Calculated properties

Experiment gives SnCu (P63/mmc) a volume of 19.33 Å³/atom (diffraction). With vdW-DF-cx, we obtain for NiAs-type SnCu a volume of 18.8 Å³/atom.

Calculations on Al₃NP₂ (P3m1) (-0.8% biaxial strain in the (11-20) plane) with PBEsol+D3(BJ) yield a volume of 16.5 Å³/atom.

As measured, unstrained TiN (Fm-3m) has a volume of 9.51 Å³/atom (diffraction). With DFT (PBEsol), we obtain for δ-titanium(III) nitride (+0.8% uniaxial strain along [111]) a volume of 9.3 Å³/atom.

Calculations on LiAg₃ (Pm3̄m) with DFT (PBEsol) yield a volume of 15.9 Å³/atom.

Calculations on Mo2PtCu (P4mm) with DFT (r2SCAN) yield a volume of 14.7 Å³/atom.

With DFT-LDA, we obtain for In₂AlP₃ (Imm2) a volume of 23.0 Å³/atom.

Calculations on ordered Mg₀.₅Zn₀.₅S₀.₅Se₀.₅ (P3m1) with PET-OMAD-S (machine-learned potential) yield a volume of 22.5 Å³/atom.

With GFN1-xTB (tight binding), we obtain for ordered Ge₀.₂₅Si₀.₇₅ (P4̄m2) a volume of 22.6 Å³/atom.